Calculated properties

BF4Li (Cmcm, #63) / PBE0 / computed E_g 11.59 eV
Cl3KNi (P6_3/mmc, #194) / DFT-PBE / volume per atom 24.7 Å3/atom; vs experimental value: Cl3KNi (P63cm): volume 23.80 Å³/atom (diffraction)
BaF6Sr2 (P-3m1, #164) / PBE0 / net magnetic moment μ 0.00 μB per atom
BaGeO2Te (Ima2, #46) / r²SCAN+rVV10 / formation energy -1.93 eV/atom
CdClInO2 (P-3m1, #164) / rev-vdW-DF2 / computed ΔE (lowest direct gap − fundamental gap, free-standing 1L) 0.00 eV / ionisation energy of a free-standing layer 8.02 eV / vacuum level offset ΔE_vac between the two sides of an isolated layer 0.00 eV / computed bandgap difference ΔE_g (isolated layer minus bulk crystal) 0.14 eV / areal magnetization of an isolated monolayer 0 μB per nm²
Ca2GeN4Si (I-4, #82) / r²SCANh / net magnetic moment μ 0.00 μB per atom
AuInMn (F-43m, #216) / DFT-r2SCAN / formation energy -0.22 eV/atom
InMgNi3Se2 (R-3m, #166) / DFT-r2SCAN / net magnetic moment μ 0.00 μB per atom
BiMnO3 (R-3, #148) / r²SCAN+U / formation energy -1.67 eV/atom
CsO8W2Y (P-3m1, #164) / DFT-HSE06 / net magnetic moment μ 0.00 μB per atom
K5Co2Fe3O10 (I-4) / r²SCAN+U / formation energy -1.65 eV/atom
CaIn2P2 (P6_3/mmc, #194) / HSEsol / volume per atom 24.1 Å3/atom; vs experimental value: volume 24.39 Å³/atom (90 K, diffraction)
I3IrSr3 (I4_132, #214) / r²SCAN+rVV10 / formation energy -1.28 eV/atom
ClMnO (P2_1/m, #11) / r²SCAN+U / net magnetic moment μ 0.00 μB per atom
O2PbSn (Pc, #7) / r²SCAN+rVV10 / net magnetic moment μ 0.00 μB per atom
Ti2AgN (P63/mmc) / DFT-r2SCAN / net magnetic moment μ 0.00 μB per atom
Br3Cs3I2V (Cmcm, #63) / r²SCAN+U / formation energy -1.64 eV/atom
Eu2O10RbTa3 (P4/mmm, #123) / DFT-r2SCAN / ρ_calc 7.72 g/cm^3 / E_coh per atom 6.75 eV/atom / Fermi-level density of states 0.27 per eV per atom
CrO5V (P4/n, #85) / r²SCAN+U / ρ_calc 3.45 g/cm^3 / E_compound − E_competing phases 29 meV atom⁻¹
perovskite-type BLuRh3 / DFT-r2SCAN / bulk modulus K 204 GPa
Ti5MoSb2 (P42/mcm) / DFT-r2SCAN / maximum local magnetic moment 0.56 μ_B / magnetisation μ_0M 0.00 T / unsigned degree of spin polarisation at E_F 0.0 % / energy advantage of parallel spin alignment over the best alternative arrangement -1 meV per magnetic atom
Fe5Nb2O12 (P1, #1) / r²SCAN+U / computed minimum direct band gap 1.01 eV
BaLaMnMoO6 (R3) / r²SCAN+U / maximum local magnetic moment 4.16 μ_B / magnetisation μ_0M 0.00 T / energy advantage of parallel spin alignment over the best alternative arrangement -7 meV per magnetic atom
rhombohedral Sb2Te3 / r²SCAN+D4 / ρ_calc 6.19 g/cm^3 / E_compound − E_competing phases -29 meV atom⁻¹; vs experimental value: density 6.52 g/cm³